DFT results

Ag5Al [P4/mmm] (+1.5% uniaxial strain along [100], other dimensions held) was studied in r²SCAN (remark: without LO-TO splitting), where its highest Γ-point phonon frequency equals 235 cm⁻¹. LiHgBr3 [C2/m] (+0.5% biaxial strain in the (001) plane) was studied in r2SCAN+D3(BJ) (remark: without LO-TO splitting), where its highest Γ-point phonon frequency equals 280 cm⁻¹. Within PET-OMat-S (machine-learned potential), Li4SrSb2 [R-3m] (under +4.5% shear between [1-100] and [0001]) (remark: without LO-TO splitting) is found to have a highest Γ-point phonon frequency of 384 cm⁻¹. TaWMo4 [Cmmm] (-1% equibiaxial strain in (010)) was studied in EAM (force field) (remark: without LO-TO splitting), where its highest Γ-point phonon frequency equals 275 cm⁻¹. ordered In0.2Al0.8Sb [Cm] was studied in GGA-PBEsol (remark: without LO-TO splitting), where its highest Γ-point phonon frequency equals 314 cm⁻¹. Within DFT-LDA, Cu2HgPbTe4 [I-42m] (remark: without LO-TO splitting) is found to have a highest Γ-point phonon frequency of 189 cm⁻¹. Within r²SCAN, NaBO2 (sodium metaborate) [Cmc21] (uniaxially strained by -1.5% along [010]) (remark: without LO-TO splitting) is found to have a highest Γ-point phonon frequency of 1468 cm⁻¹. YSbO4 [I41/amd] was studied in r2SCAN+D3(BJ)-ATM (remark: without LO-TO splitting), where its highest Γ-point phonon frequency equals 829 cm⁻¹. Within r²SCAN, SrZrO3 (strontium zirconium trioxide) [Pnma] (under +4.5% shear between [010] and [100]) (remark: without LO-TO splitting) is found to have a highest Γ-point phonon frequency of 789 cm⁻¹. BaIn2 [Imma] (+0.75% equibiaxial strain in (001)) was studied in GGA-PBEsol (remark: without LO-TO splitting), where its highest Γ-point phonon frequency equals 141 cm⁻¹. Within GFN1-xTB (tight binding), Ga3BP4 [R3m] (remark: without LO-TO splitting) is found to have a highest Γ-point phonon frequency of 624 cm⁻¹. Within GGA-PBEsol, BiSeO [I4/mmm] (at a pressure of 6 GPa) (remark: without LO-TO splitting) is found to have a highest Γ-point phonon frequency of 415 cm⁻¹. Ga7NP6 [I-4m2] was studied in GGA-PBEsol (remark: without LO-TO splitting), where its highest Γ-point phonon frequency equals 453 cm⁻¹. Within HISS, PdPtAgGa [I4/mmm] (remark: without LO-TO splitting) is found to have a highest Γ-point phonon frequency of 228 cm⁻¹. ScSF [Pnma] was studied in GGA-PBEsol (remark: without LO-TO splitting), where its highest Γ-point phonon frequency equals 393 cm⁻¹. Within GGA-PBEsol, Cs2AgBiBr6 [Fm-3m] (+0.5% biaxial strain in the (001) plane) (remark: without LO-TO splitting) is found to have a highest Γ-point phonon frequency of 173 cm⁻¹. As measured, Cs2AgBiBr6 (Fm-3m) has a highest zone-centre phonon of 177 cm⁻¹ (by Raman spectroscopy, on a single crystal).